Compound & Symmetry & Case & Functional & Remark & Result & expt. \\
\hline
hexagonal diamond Si & No. 194 & -2% biaxial strain parallel to (11$\bar{2}$0) & hybrid DFT (HSE06) & without LO-TO splitting & ω$_{max}$(Γ) 542 cm-1 & unstrained Si (4-layer polytype, P63/mmc): highest zone-centre phonon = 516 cm⁻¹ (powder, Raman at room temperature) \\
intermetallic Mg$_{2}$Pd$_{3}$Ga & No. 164 & - & DFT-PBEsol & without LO-TO splitting & ω$_{max}$(Γ) 302 cm-1 & - \\
Zr$_{4}$C$_{2}$SSe & No. 187 & - & vdW-DF2 & - & calculated band gap 0.00 eV & - \\
fluorite-type PbF$_{2}$ & - & - & r²SCAN+SOC & - & volume per atom 17.3 Å³ per atom & volume = 17.46 Å³/atom (diffraction) \\
GaRbAsH & No. 156 & - & DFT-PBEsol & without LO-TO splitting & ω$_{max}$(Γ) 1587 cm-1 & - \\
TiSi$_{2}$C$_{3}$ & No. 156 & - & DFT (LDA) & doubtful & effective mass of electrons 1.01 m₀ & - \\
SnMgPAs & No. 9 & - & DFT-PBEsol & - & hole effective mass (harmonic mean over directions) 0.189 m₀; G$_{H}$ 23.54 GPa; modulus of elasticity (Hill average) 61.87 GPa; Poisson's ratio (Hill) 0.314; polycrystalline longitudinal elastic wave velocity v$_{l}$ 4.685 km s⁻¹; speed of sound (shear waves, polycrystal) 2.440 km s⁻¹ & - \\
TiMoSiGe$_{3}$ & No. 5 & - & MS0 & - & N(E) within ~0.2 eV of E$_{F}$ 0.408 states/eV per atom & - \\
NbHfS$_{4}$ (niobium hafnium sulfide) & No. 187 & - & DFT (LDA) & without LO-TO splitting & ω$_{max}$(Γ) 391 cm-1 & - \\
MoGeAs & No. 153 & - & hybrid DFT (HSE06) & - & ΔE$_{f}$ 0.10 eV/atom & - \\
WP (tungsten phosphide) & No. 187 & - & optB88-vdW & - & volume per atom 14.8 Å³ per atom & WP (Pnma): volume = 14.39 Å³/atom (diffraction) \\
MoPd3 & P63/mmc & - & TPSS & - & calculated band gap 0.00 eV & - \\
Ag$_{2}$ScGe (silver scandium germanide) & No. 123 & - & hybrid DFT (HSE06) & - & compression modulus 85 GPa & - \\
BaBO$_{3}$ & No. 1 & at a pressure of 3 GPa & GW (G₀W₀@HSE06) & - & calculated band gap 6.08 eV & - \\
BeZnTe2 & Pmn21 & +1.2% uniaxial strain along [001] & DFT-PBEsol & - & static k value 10.1 & - \\
CsRb$_{2}$KS$_{2}$ (cesium rubidium potassium sulfide) & No. 115 & +3.6% uniaxial strain parallel to [100] & PET-OMat-S+D3(BJ) (machine-learned potential) & - & strain-induced change in total energy 2.674 meV atom⁻¹; tension-positive uniaxial stress 0.615 GPa & - \\
In3Ga3As4P2 & P3m1 & - & DFT (r2SCAN) & - & density 5.127 g/cm3; average distance from each atom to its closest neighbor 2.484 Å; unit cell dimension a 4.112 Å; unit-cell edge length c 20.25 Å; average distance from the P site to its 4 nearest neighbors 2.494 Å & - \\
LiTaOsSi (lithium tantalum osmium silicide) & No. 216 & - & DFT-PBEsol & - & hole effective mass (harmonic mean over directions) 0.496 m₀; G$_{H}$ 102.4 GPa; modulus of elasticity (Hill average) 265.1 GPa; elastic tensor component C$_{11}$ 297.4 GPa; elastic tensor component C$_{12}$ 174.7 GPa & - \\
Ti3Fe2Zn & P4/mmm & at 7.5 GPa & HSEsol & - & calculated band gap 0.00 eV & - \\
GaNbO$_{4}$ (gallium niobium oxide) & No. 63 & - & MACE-MPA-0 (machine-learned potential) & - & softest optical mode frequency at q = 0 (negative if unstable) 116.5 cm-1 & - \\
intermetallic Fe$_{2}$Al & No. 164 & - & DFT (r2SCAN) & - & volume per atom 12.3 Å³ per atom & - \\
Sn$_{3}$Se$_{2}$Te$_{4}$ & No. 164 & - & rVV10 & - & volume per atom 30.4 Å³ per atom & - \\
TeBiBr & P3m1 & - & HSE06+D3(BJ) & - & volume per atom 32.8 Å³ per atom & - \\
Rb$_{2}$SeCl$_{4}$Br$_{2}$ & No. 139 & - & PET-OMat-S+D3(BJ) (machine-learned potential) & - & elastic tensor component C$_{44}$ 10.33 GPa; Poisson's ratio (Hill) 0.261; polycrystalline longitudinal elastic wave velocity v$_{l}$ 2.695 km s⁻¹; speed of sound (shear waves, polycrystal) 1.533 km s⁻¹; θ$_{D}$ from elastic constants 163.7 K & - \\
3R-InSe & - & - & rev-vdW-DF2 & - & volume per atom 29.9 Å³ per atom & - \\
Al$_{2}$Mg$_{2}$Se$_{3}$Te$_{2}$ & No. 164 & - & vdW-DF3-opt2 & - & effective mass of electrons 0.30 m₀ & - \\
intermetallic Ta$_{2}$VCo$_{2}$Ru & No. 12 & - & DFT-PBEsol & - & ΔE$_{f}$ -0.30 eV/atom & - \\
CuAl2-type NiTa$_{2}$ & - & - & DFT (r2SCAN) & - & intrinsic resistivity at 300 K 40.9 μΩ-cm & - \\
zinc-blende ZnSe & - & - & r²SCAN+D3(BJ) & - & energy relative to wurtzite -4.70 meV atom⁻¹ & - \\
Mg$_{4}$Ca$_{2}$TeS$_{5}$ & No. 12 & - & DSH & - & calculated band gap 3.05 eV & - \\
CaCuF$_{6}$ (calcium copper fluoride) & No. 148 & - & DFT (r2SCAN) & - & ΔE$_{f}$ -2.35 eV/atom & - \\
Ba$_{2}$BiNbO$_{6}$ (barium bismuth niobium oxide) & No. 12 & - & DFT (r2SCAN) & - & ΔE$_{f}$ -2.70 eV/atom & - \\